Computed values

crystal	space group	case	method	remark	result	observed
Ir4Nb5Pd	P4/mmm, No. 123	+1% strain applied along the [001] axis	MACE-MPA-0 (machine-learned potential)	-	volume per atom 16.3 A^3/atom	-
2H-tungsten telluride	P63/mmc, No. 194	-1.5% strain applied along the [11-20] axis	rev-vdW-DF2	-	median optical transition energy 3.344 eV; energy relative to the unstrained structure 2.425 meV per atom; uniaxial stress (tension positive) -2.044 GPa	-
SrLaAgZn	Cm	-	r2SCAN	-	volume per atom 29.5 A^3/atom	-
V4GaC2As	P-6m2	-	HSE06	-	lowest zone-centre optic mode frequency (negative when imaginary) 111.7 cm⁻¹	-
GaAlAsSb	Pmc21	-	PET-OMat-S (machine-learned potential)	-	Debye temperature derived from elastic moduli 292.9 K	-
CoAuSn2	P-3m1	-	PET-OMat-S (machine-learned potential)	-	bulk elastic modulus 94 GPa	-
Ag2Au6BiSb	C2	-	r2SCAN	-	ΔHf 0.06 eV/atom	-
C26H16Te2	P21/c, No. 14	-	HSE06+D3	-	average distance from the Te site to its 2 nearest neighbors 2.074 Å	-
BaNiO6SbSr	F-43m, No. 216	(001)-plane biaxial strain: -1%	PBEsol	-	computed electronic band gap 0.00 eV	-
Ag3AlS4	I-42m, No. 121	-	BLYP	doubtful: it includes the strain energy of another functional's geometry	ΔHf -0.44 eV/atom	-
ordered In0.75Ga0.25P0.25As0.75	Cm, No. 8	(001)-plane biaxial strain: +2%	HSE06	-	computed electronic band gap 0.40 eV	-
H9Li2MgNi3	P-3m1, No. 164	(0001)-plane biaxial strain: -3%	HSE06	-	computed electronic band gap 0.00 eV	-
beta-indium(II) selenide	-	+2% strain along [0001], no Poisson relaxation	SCAN	-	computed electronic band gap 0.84 eV	InSe (P63/mmc): band gap = 1.34 eV (as the energy of the lowest free exciton, at 17 K, by optical absorption, on a single crystal)
NaCa3Ta4N8	R-3m	-0.75% uniaxial strain along [11-20]	PET-OMat-S (machine-learned potential)	-	energy relative to the unstrained structure 0.723 meV per atom; uniaxial stress (tension positive) -2.575 GPa	-
As4BeSi2Zn	C2, No. 5	-	r2SCAN	-	hole effective mass (harmonic mean over directions) 0.235 mₑ; ΔE relative to the I-4 configuration 0.218 meV per atom	-
Cu3Nb	Pm-3m, No. 221	at the lattice parameters of NbRu3	MGGAC	-	Fermi-surface average of vF 1.961 10⁵ m/s	-